When NdPt2 (space group Fd-3m) is calculated with LAK, the formation enthalpy is -1.09 eV/atom. Measurements on it find a formation enthalpy of -293.8 kJ/mol, or -1.015 eV/atom (powder, direct synthesis calorimetry). We ran rev-vdW-DF2 on CNiO3 (space group R-3c) and found that its formation enthalpy is -1.21 eV/atom. In experiments on it, the formation enthalpy is -689.1 kJ/mol (single crystal, 298 K).